Calculations on vanadium dioxide(010) surface [Pnma] (7.6 Å thin film) with PBEsol yield a mean distance to the nearest neighbour of 1.757 Å, a distance between the film's outermost nuclei of 5.962 Å and a shortest distance between two atoms of 1.732 Å.
Calculations on rutile-type rhodium dioxide(001) surface (6.2 Å thin film) with PBE (remark: doubtful: the gap is so narrow that the bands may be crossed or inverted) yield a calculated band gap of 0.10 eV.
Calculations on InAl3Hg2Se8 [C2] with PBEsol yield a mean distance from In to its 4 nearest neighbours of 2.600 Å and a mean distance from Al to its 4 nearest neighbours of 2.413 Å.
Calculations on Cd6Ca2SiGe [P4mm] with PBE yield a calculated band gap of 0.00 eV.
With PBE, we obtain for a (110)-cut slab of CdHf (around 9 Å thick, {100} surface in the parent cubic setting, substitutional Li on the outermost Cd sites) a work function of 3.42 eV.
With r2SCAN, we obtain for CoRuV2Si2(100) surface [Pmn21] (5.5 Å thin film) a density of states within about 0.2 eV of the Fermi level of 0.989 states/eV per atom.
Calculations on Ta substituting for Nb in a sheet of NbReS4 (16.7% Ta) with HSE06@PBE yield an ionization energy of 6.04 eV.
Measurements on Au3K3Sb2 (R-3m) find a = 6.198, c = 21.52 Å (diffraction). Calculations on Au3K3Sb2 [R-3m] with PBE yield a lattice constant a of 6.358 Å, a lattice constant c of 21.79 Å, a density of 6.216 g/cm³, a mean distance to the nearest neighbour of 3.070 Å and a mean distance from K to its 14 nearest neighbours of 3.840 Å.